First-principles data

tetragonal YNi₂Ge₂ (I4/mmm, no. 139) by r2SCAN meta-GGA -> volume per atom 15.9 Å3/atom
Ba4Ta3VO12 (Im-3m) by r2SCAN+U -> volume per atom 13.7 Å3/atom
hexagonal CsAuCl₂ (P6₃/mmc, no. 194) by r2SCAN+rVV10 -> volume per atom 47.2 Å3/atom
monoclinic KLiCdO₂ (C2/m, no. 12) by r2SCAN meta-GGA -> volume per atom 15.2 Å3/atom
monoclinic Nd₃VO₄Se₃ (Pm, no. 6) by r2SCAN meta-GGA -> volume per atom 19.3 Å3/atom
triclinic KNaCo₂Br₈ (P1, no. 1) by r2SCAN+U+rVV10 -> volume per atom 30.6 Å3/atom
monoclinic K₂EuO₃ (C2/c, no. 15) by r2SCAN meta-GGA -> volume per atom 17.2 Å3/atom
rhombohedral ScRu₂RhGa₄ (R-3m, no. 166) by r2SCAN meta-GGA -> volume per atom 14.5 Å3/atom
Fr2PaF6 (P-3m1) by r2SCAN meta-GGA -> volume per atom 22.3 Å3/atom
RbB3N2H12 (P21/c) by r2SCAN meta-GGA -> volume per atom 9.4 Å3/atom; vs experiment: volume 9.68 Å³/atom (298 K, diffraction)
Ca2BN2 (I4/mmm) by r2SCAN meta-GGA -> volume per atom 18.2 Å3/atom
C18H12Br2MnN6 (P-1) by r2SCAN+rVV10 -> volume per atom 11.5 Å3/atom
tetragonal La₂RuPt₃P₄ (P-4m2, no. 115) by r2SCAN meta-GGA -> volume per atom 17.7 Å3/atom
Y2Pd4AlSn (P-3m1) by r2SCAN meta-GGA -> volume per atom 19.5 Å3/atom
BiRh(SeO3)3 (P212121) by r2SCAN meta-GGA -> volume per atom 15.0 Å3/atom
cubic MnCoIrAl (F-43m, no. 216) by r2SCAN meta-GGA -> volume per atom 13.0 Å3/atom